Computed values

r2SCAN+D3(BJ)-ATM predicts that Ta3V2 (R-3m) has a volume per atom of 16.1 Å3/atom.
LDA gives LiNi2P2 (I4/mmm) a volume per atom of 12.3 Å3/atom. When LiNi2P2 (I4/mmm) is measured, the volume is 13.04 Å³/atom (diffraction).
SG4 predicts that Ga2LiPd (Fm-3m) has a volume per atom of 14.0 Å3/atom. Experimentally, it has a volume of 13.87 Å³/atom (diffraction).
BEEF-vdW gives Nb2Si6Ti (C222) a volume per atom of 14.5 Å3/atom.